First-principles data

Mg2SnSe2I2 [R-3m]; r2SCAN+rVV10; volume: 28.2 Å³/atom
Ba4P2S(11-2) slab [Cc]; r2SCAN+rVV10 (remark: may be polar); surface energy: 0.71 J/m2
ordered ZnSn0.5Si0.5As2 [I-4]; DFT (r2SCAN); volume: 23.3 Å³/atom
BPH [P63mc], Si on P's site; the study of a defect (r2SCAN, against HSE06's band edges); defect's formation energy in mid-gap, under the growth that favours it: 0.98 eV
Cu24Al7Sb(011) slab [Amm2]; DFT (r2SCAN); surface energy: 1.35 J/m2
YIrCuIn [F-43m], (111) surface; DFT (r2SCAN); surface energy: 1.23 J/m2
Y2AlN3 [C2/c]; hybrid DFT (HSE06); computed band gap: 2.67 eV
BaCu2Se2 [Pnma]; hybrid DFT (HSE06); computed least direct gap: 1.69 eV; vs measured: optical gap 1.8 eV (roughly, at room temperature, by optical transmission and diffuse reflectance, on a polycrystal)
LiCuAl [P3m1]; DFT (r2SCAN); volume: 13.1 Å³/atom
Bi2B3Br3(011) slab [P1]; r2SCAN+rVV10; surface energy: 0.13 J/m2
Tl3In(SO4)4F4(110) slab [P-1], atoms: as cut; r2SCAN+rVV10; semilocal ionisation energy: 10.22 eV; semilocal electron affinity: 7.49 eV
Be2GaGeSiN5 [P21]; a fit to the RPA's screening (on r2SCAN's bands); inverse range of the screening: 1.45 Å⁻¹
Li3Ag2Sc3In2O10 [P-3m1]; DD-RSH-CAM with spin-orbit coupling; computed band gap: 4.56 eV
V5O6 [C2/c]; hybrid DFT (HSE06); energy of formation: -2.61 eV/atom
CaCo(BO3)2 [R-3]; DFT (r2SCAN); energy of formation: -2.28 eV/atom
Cs3Ti12N16 [R-3m]; DFT (r2SCAN); volume: 12.5 Å³/atom
Ti12Si17As7 [Amm2]; DFT (r2SCAN); energy of formation: -0.60 eV/atom
SrTh(BO3)2 [Pmc21]; hybrid DFT (HSE06); computed least direct gap: 6.59 eV; density: 5.91 g/cm³; energy above competing phases: 36 meV/atom
Cu5TeS3 [R3m]; DFT (r2SCAN); density: 5.64 g/cm³; energy above competing phases: 13 meV/atom; cohesive energy: 3.62 eV/atom; states at Fermi level: 0.51 per eV per atom
Mo2Ga2C [P63/mmc]; DFT (r2SCAN); net moment: 0.00 μB/atom
ZrIrSi(100) slab [Pnma]; DFT (r2SCAN); surface energy: 2.40 J/m2
ZrTiC [F-43m]; DFT (r2SCAN); density: 5.38 g/cm³; energy above competing phases: 52 meV/atom; cohesive energy: 6.69 eV/atom; states at Fermi level: 0.32 per eV per atom
CsLa7Ge3Te5 [P21/m]; DFT (r2SCAN); volume: 35.5 Å³/atom
Ag7NiAl7SiTe16(111) slab [P2], ISPIN = 1; DFT (r2SCAN); surface energy: 0.35 J/m2